Computed values

wurtzite GaN (space group P63mc); PET-MAD-S 1.6+D3(BJ) (machine-learned potential); formation energy: -0.72 eV per atom; vs experimental value: formation enthalpy = -130 kJ/mol (a quantity whose measured values have been debated)
AlV2C MAX phase (space group P63/mmc), zinc incorporated on the aluminum sublattice (Zn_Al), 25% Zn-doped; LDA; density of states within about 0.4 eV of the Fermi level: 0.533 states/eV per atom